First-principles data

Formula	Space group	Method	Result	experiment
Ca5Ir3O12	P-62m, No. 189	r2SCAN	lattice constant a 9.368 Å; lattice constant c 3.197 Å	a = 9.427, c = 3.195 Å (powder XRD)
ErPd2In	Fm-3m, No. 225	PBEsol	lattice constant a 6.676 Å; density 11.05 g/cm³; mean distance to the nearest neighbour 2.891 Å; shortest distance between two atoms 2.891 Å	a = 6.686 Å (powder X-ray diffraction)